DFT results

1. PtCu₃ (R-3m, #166): PET-OMat-S (machine-learned potential) cell volume per atom 13 A^3/atom
2. MgZrRuAl (F-43m): SevenNet-l3i5 (machine-learned potential) cell volume per atom 17 A^3/atom
3. Hf2TiSiO8 (I-4m2): DFT-PBEsol cell volume per atom 11 A^3/atom
4. Ba4HfZr3O12 (Im-3m), -1% biaxial strain in the (001) plane: PET-OMAD-S (machine-learned potential) cell volume per atom 14 A^3/atom
5. chalcopyrite copper gallium diselenide (I-42d, #122), (001) biaxial strain, ε = +0.5%: MACE-MPA-0+D3(BJ) (machine-learned potential) cell volume per atom 22 A^3/atom [experiment: unstrained CuGaSe2 (I-42d): volume = 21.76 Å³/atom (293 K, diffraction)]
6. GeSi₇C₇Sn (P3m1, #156): DFT-PBEsol cell volume per atom 12 A^3/atom
7. Bi₂SbTe₃ (P3m1, #156), (0001) biaxial strain, ε = +2%: PBE+D3(BJ) cell volume per atom 33 A^3/atom
8. Ti₃MoAl₈ (Imm2, #44), (001) biaxial strain, ε = -3%: DFT-PBEsol cell volume per atom 15 A^3/atom